First-principles data

Compound & Space group & Case & Theory & Result & experimental value \\
\hline
Cl1 Cs1 H1 K1 & P4mm & Se$_{Cl}$, 1 out of 8 & PET-OMat-S (machine-learned potential) & energy of substitution 2.43 eV & - \\
BiSc3Se2S4 & - & sheet & DFT (PBE) & avg. NN distance r$_{NN}$ 2.596 angstrom; vertical height h between the lowest and highest atoms 6.261 angstrom; lattice parameter along the a axis 3.865 angstrom; b 6.750 angstrom; average nearest-neighbor distance around S (CN = 3) 2.554 angstrom & - \\
Cr1 Fe1 Si2(001) slab & P2$_1$ & film thickness 13.5 Å & DFT (PBEsol) & surface energy per unit area 2.98 J m⁻² & - \\
ordered GaSe$_{0.625}$S$_{0.375}$ & - & neutral V$_{S}$ (site 1 of 3) in a sheet, 32 atoms per supercell & PBEsol+D3(BJ) & E$_{vac}$ − E$_{VBM}$ 5.59 eV & - \\
In2 Ru1 & Fddd & neutral V$_{Ru}$, 24 atoms per supercell & DFT (PBEsol) & electronic density of states near the Fermi level (within about 0.4 eV) 0.318 states/eV per atom & - \\
Pd1 Pt3 S4 Se4 & P$\bar{1}$ & - & DFT-LDA & enthalpy of formation -0.26 eV/atom & - \\
calcium magnesium silicide & Pnma & Y$_{Ca}$, 1 out of 8 & DFT (PBEsol) & computed energy of the lowest unoccupied state relative to the highest occupied state 0.000 eV & - \\
ordered Al$_{0.25}$Ga$_{0.75}$Sb$_{0.25}$As$_{0.75}$ & R3m & - & r2SCAN meta-GGA & compression modulus 67 GPa & - \\
TaTiGeSi3 & C2 & - & DFT (PBE) & average nearest-neighbor distance around Ta (CN = 10) 2.732 angstrom & - \\
ordered Cd$_{0.5}$Hg$_{0.5}$Te & P$\bar{4}$m2 & - & DFT (PBEsol) & highest Γ-point phonon frequency of the simulation cell 158.1 cm⁻¹; mixing enthalpy with respect to F$\bar{4}$3m HgTe and F$\bar{4}$3m CdTe 5.484 meV per atom & - \\
Zn2SnGeO6 & R3 & - & DFT (PBEsol) & electron band mass 0.19 mₑ & - \\
Al1 Cd1 In1 O4(11$\bar{2}$0) slab & R3m & film thickness 6.7 Å & DFT (PBE) & surface energy per unit area 0.74 J m⁻² & - \\
Nb1 S3 Se1 W1 & P3m1 & As$_{S}$ (site 3 of 3), As doping level: 8.33% & GFN1-xTB (tight binding) & electronic density of states near the Fermi level (within about 0.4 eV) 0.632 states/eV per atom & - \\
ordered Sb$_2$Se$_{1.5}$Te$_{1.5}$ & Pm & atomically thin sheet, 1 layer thick & PBE+D3(BJ) & avg. NN distance r$_{NN}$ 2.758 angstrom; vertical height h between the lowest and highest atoms 11.99 angstrom; lattice parameter along the a axis 4.108 angstrom; b 11.47 angstrom & - \\
ordered Ge$_{1.5}$Si$_{1.5}$N$_4$ & Pm & neutral V$_{Ge}$ (site 2 of 3), 42 atoms per supercell & PBE+D3 & cell spin magnetic moment 4.001 μB; highest spin magnetic moment among all atomic sites 0.723 μB & - \\
W2SSeTe2 & P3m1 & neutral Te vacancy (site 2 of 2), 24-atom cell & r²SCAN+rVV10 & average outward movement of the atoms coordinating the defect site -0.129 angstrom; largest host-atom relaxation distance 0.160 angstrom & - \\
ordered Cd$_{0.5}$Zn$_{0.5}$Se$_{0.5}$Te$_{0.5}$(11$\bar{2}$0) slab & R3m & film thickness 15.3 Å & DFT (PBE) & electron affinity χ 4.28 eV & - \\
CdSnGe2Te2 & R3m & sheet, 1 layer & PBE+D3(BJ) & cleaving energy 0.65 J m⁻² & - \\
Nb1 Ru2 Ti1(110) slab & P4/mmm & film thickness 6.6 Å & DFT (PBE) & avg. NN distance r$_{NN}$ 2.653 angstrom; film thickness (nucleus to nucleus) 4.561 angstrom; minimum distance between any two atoms 2.598 angstrom & - \\
Ge2 Si1(100) slab & Imma & H-terminated 7.9 Å slab & DFT-LDA & electron affinity χ 3.02 eV & - \\
CuPt-ordered GaP$_{0.5}$As$_{0.5}$ & R3m & - & PBE0@PBE & computed band gap 2.47 eV & GaP0.5As0.5 (alloy, F-43m): band gap 2.0 eV (300 K) \\
ordered Ge$_{0.5}$Si$_{0.5}$S$_2$ & I$\bar{4}$ & - & r2SCAN meta-GGA & mean atomic volume 23.2 Å3/atom & - \\
Al1 Cu1 & P4/mmm & neutral V$_{Al}$, biaxially strained by +1.5% in the (001) plane, supercell of 32 atoms, copper-rich & DFT (PBEsol) & formation enthalpy 0.23 eV & - \\
titania(10$\bar{1}$1) slab & P6$_2$22 & film thickness 7.8 Å & r2SCAN meta-GGA & computed minimum direct energy gap 3.991 eV & bulk TiO2 (anatase, I41/amd): smallest direct gap 3.5 eV \\